First-principles data

H2NiO2 [P-3m1, #164], two-dimensional crystal, 3 ML; r²SCAN+rVV10; orientationally averaged effective hole mass (harmonic average): 1.117 m_e; largest single-site spin moment (m_max): 1.689 μ_B
Mg2SnZnO4 [I4mm], (110) surface, 8.7 Å film; PBE; EA: 2.7 eV
monoclinic HfO2, (010)-oriented surface, 10.4-Å-thick slab; PBEsol; VBM depth below vacuum: 3.8 eV
SnSe2 [P6_222, #180]; MACE-MPA-0 (machine-learned potential) (remark: doubtful: it relaxed to a cell whose proportions differ from the given one's by over 8%); formation energy: -0.2 eV/atom [experiment: SnSe2 (P-3m1): formation enthalpy = -124.7 kJ/mol (298 K)]
NbYO4 [P2_1, #4], (001)-oriented surface, 10.6-Å-thick slab; PBEsol (remark: doubtful); computed direct band gap: 2.679 eV [experiment: bulk NbYO4 (C2/c): band gap = 4.1 eV (powder, absorption edge and luminescence excitation)]
TiO2-II, (100)-oriented surface, 4.5-Å-thick slab; PBE0; VBM depth below vacuum: 9.4 eV [experiment: TiO2 (anatase, I41/amd): ionisation energy = 7.3 eV (valence band maximum relative to vacuum)]
Pd3Al2 [I4/mmm, #139], (110)-oriented surface, 6.5-Å-thick slab; MEAM (force field); surface formation energy: 1.2 J/m²
ferroelectric NaNO2, (110)-oriented surface, 11.9-Å-thick slab; r²SCAN; EA: 3.2 eV
Ga2PSb [P3m1, #156]; PBE+D3; near-Fermi-level density of states (DOS, window half-width ≈ 0.4 eV): 0.076 states/eV per atom
Ga3InN4 [Cm, #8]; PBEsol; orientationally averaged effective hole mass (harmonic average): 0.339 m_e
Nb2TaCN2 [Immm, #71], (001)-oriented surface, 18.7-Å-thick slab; PBEsol; vacuum work function: 3.5 eV
Sc5YN6 [C2/m, #12], neutral lithium interstitial defect (Li(i)), 24 atoms per supercell, pure elements as reference; r²SCAN (remark: doubtful: it includes the strain energy of another functional's geometry); defect formation enthalpy ΔHf: 2.7 eV
InNaSe2 [R-3m, #166], (11-20)-oriented surface, 7.9-Å-thick slab; HSE06; computed direct band gap: 2.768 eV
θ-Al2O3; LDA; computed maximum gap around the Fermi energy: 4.352 eV; computed HOMO-LUMO energy gap ΔEHL: 4.352 eV [experiment: band gap = 7.4 eV (θ)]
β-AlCo, neutral oxygen interstitial defect (O(i)), 32-site supercell; PBE; near-Fermi-level density of states (DOS, window half-width ≈ 0.4 eV): 0.465 states/eV per atom; net spin magnetization integrated over the cell: 0.003 μ_B; largest single-site spin moment (m_max): 0.001 μ_B
eta2-CuAl [C2/m, #12], cobalt atom occupying a copper lattice site (CoCu) (site 3 of 3), 1 in every 15 substituted; PBE; near-Fermi-level density of states (DOS, window half-width ≈ 0.4 eV): 0.213 states/eV per atom
WTaS2Se2 [Cm, #8]; LDA (remark: doubtful: it includes the strain energy of another functional's geometry); formation energy: -0.9 eV/atom
Ru2PtNi [P3m1]; PBEsol; lowest optical phonon frequency at Γ (imaginary shown as negative): 75.71 cm-1
Ga2In4Se3S3, two-dimensional crystal; PBEsol (remark: doubtful: it includes the strain energy of another functional's geometry); formation energy: -0.5 eV/atom
Co6Ir [C2/m, #12], (100)-oriented surface, 12.4-Å-thick slab; PBEsol; vacuum work function: 4.8 eV
TiZrSe2Te2 [Pm, #6], arsenic atom occupying a selenium lattice site (AsSe) (next to 2 Ti and 1 Zr), 1 in every 8 substituted; PBE+D3(BJ); substitution energy: 1.3 eV
CrBr3 [R-3, #148], two-dimensional crystal, 2 ML; LDA; EA: 5.1 eV
ZrHf3C4 [Pmmm, #47]; r²SCAN+rVV10; near-Fermi-level density of states (DOS, window half-width ≈ 0.4 eV): 0.126 states/eV per atom
GaAlP2 [P-4m2, #115], neutral gallium-on-aluminum antisite defect (GaAl), 32-site supercell; PBE; average outward movement of the atoms coordinating the defect site: 0.004 angstrom; maximum displacement of a host atom from its unrelaxed position: 0.004 angstrom
Ga6N5As [P3m1, #156]; SCAN (remark: doubtful: the average over energy may be far from the value at the Fermi level itself, and can even change the other way); near-Fermi-level density of states (DOS, window half-width ≈ 0.4 eV): 0.117 states/eV per atom
AlAs [Pa-3, #205], (001)-oriented surface, 13.9-Å-thick slab; LDA (remark: doubtful: it includes the strain energy of another functional's geometry); surface formation energy: 0.7 J/m²
Pt3Si2 [Cmcm, #63]; PBEsol; near-Fermi-level density of states (DOS, window half-width ≈ 0.4 eV): 0.323 states/eV per atom
AlSc2Y2PN4 [Imm2, #44], neutral scandium-site vacancy (VSc) (6-fold site), 30-site supercell; PBEsol (remark: doubtful); net spin magnetization integrated over the cell: 0.929 μ_B; largest single-site spin moment (m_max): 0.177 μ_B
WSSe [P-3m1, #164], two-dimensional crystal, 3 ML; r²SCAN+D3(BJ); electron effective mass: 0.58 m_e
diamond cubic Si [Fd-3m, #227], substitutional boron impurity (BSi), 1 in every 54 substituted; PET-OMat-S (machine-learned potential); substitution energy: 0.5 eV
VSi2, (0001)-oriented film, thickness ~11 Å, Ti replacing the outermost V atoms; LDA (remark: doubtful); vacuum work function: 3.9 eV
Al2NiCo [P4/mmm, #123]; PBEsol; near-Fermi-level density of states (DOS, window half-width ≈ 0.2 eV): 0.587 states/eV per atom; average vF: 3.558 10⁵ m/s